Calculated properties

Calculations on Ta₃Gd₁₂SbO₂₈ (C2/m) with r2SCAN meta-GGA yield a volume of 13.6 Å³ per atom.
Calculations on Mo₇CrS₁₆ (P6̄m2) with r2SCAN+rVV10 yield a volume of 17.9 Å³ per atom.
Calculations on Os₃LuB₂ (P6/mmm) with DFT (PBEsol) yield a volume of 12.9 Å³ per atom. As measured, it has a volume of 13.16 Å³/atom (diffraction).
With r2SCAN meta-GGA, we obtain for MgCuZn (Imma) a volume of 14.8 Å³ per atom.
Calculations on Nd₅AsSe₅ (C2/m) with r2SCAN meta-GGA yield a volume of 29.0 Å³ per atom.
Calculations on Ca3Ni2Ga9 (Immm) with r2SCAN meta-GGA yield a volume of 17.6 Å³ per atom.
With r2SCAN meta-GGA, we obtain for ordered ZnTe₀.₅S₀.₅ (I4̄2d) a volume of 23.7 Å³ per atom.
With r2SCAN meta-GGA, we obtain for Al₃Fe₇ (P4/mmm) a volume of 12.3 Å³ per atom.
With r2SCAN meta-GGA, we obtain for TbY2Pd (Pnma) a volume of 28.2 Å³ per atom.
With r2SCAN meta-GGA, we obtain for PdNiTe (Pnma) a volume of 16.6 Å³ per atom.
Calculations on FeMnSi (Pnma) with r2SCAN meta-GGA yield a volume of 12.2 Å³ per atom.
Calculations on Heusler SnAg₂Li with r2SCAN meta-GGA yield a volume of 18.1 Å³ per atom. In the lab, it shows a volume of 17.90 Å³/atom (293 K, diffraction).
With r2SCAN+rVV10, we obtain for In4As3P (Pmm2) a volume of 27.4 Å³ per atom.
Calculations on Al₂GeTe (I4̄2d) with r2SCAN meta-GGA yield a volume of 26.8 Å³ per atom.
With r2SCAN meta-GGA, we obtain for NpPd5Al2 (I4/mmm) a volume of 16.1 Å³ per atom.
With r2SCAN meta-GGA, we obtain for Cu₅Pd₄Si (P1̄) a volume of 12.9 Å³ per atom.
Calculations on ZnBa₂Si₂O₇ (C2/c) with r2SCAN meta-GGA yield a volume of 14.9 Å³ per atom. Experimentally, ZnBa2Si2O7 (C2/c) has a volume of 14.81 Å³/atom (293 K, diffraction).
Calculations on Ga₃₂O₄₇S (C2) with B3LYP yield a volume of 10.1 Å³ per atom.
Calculations on D022 TaNi3 (I4/mmm) with r2SCAN meta-GGA yield a volume of 12.0 Å³ per atom. In experiments on TaNi3 (I4/mmm), the volume is 12.26 Å³/atom (diffraction).
With r2SCAN meta-GGA, we obtain for SnInTe (R3̄m) a volume of 37.1 Å³ per atom.
With r2SCAN meta-GGA, we obtain for NdIrGe (Pnma) a volume of 20.1 Å³ per atom.
Calculations on MoHf₇Zn₁₆O₃₂ (C2/m) with r2SCANh yield a volume of 12.6 Å³ per atom.
Calculations on wurtzite HgTe (P63mc) with HSE06+D3 yield a volume of 33.5 Å³ per atom. Experiment gives HgTe (F-43m) a volume of 34.01 Å³/atom (diffraction).
Calculations on Ag₃O₄ (P2₁/c) with r2SCAN meta-GGA yield a volume of 13.1 Å³ per atom. As measured, it has a volume of 12.84 Å³/atom (diffraction).
Calculations on Ga₂BaSe₄ (Fddd) with r2SCAN+rVV10 yield a volume of 28.6 Å³ per atom.
Calculations on Ti₆CdN₄ (Cmcm) with r2SCAN+rVV10 yield a volume of 11.7 Å³ per atom.
With r2SCAN meta-GGA, we obtain for Er₂Se₃O₉ (P1̄) a volume of 14.9 Å³ per atom. Experimentally, it has a volume of 14.99 Å³/atom (diffraction).
With r2SCAN meta-GGA, we obtain for AlPt₅Mn₂ (P4/mmm) a volume of 14.8 Å³ per atom.
Calculations on Lu₈Y₇MoO₃₂ (Cm) with r2SCAN meta-GGA yield a volume of 12.4 Å³ per atom.
Calculations on GdICl₂ (C2/m) with r2SCAN+rVV10 yield a volume of 35.2 Å³ per atom.
With r2SCAN+rVV10, we obtain for Y4ZnTe3 (R-3m) a volume of 28.0 Å³ per atom.
Calculations on CoV₃Ta₂ (R3̄m) (NM calculation) with r2SCAN meta-GGA yield a volume of 14.3 Å³ per atom.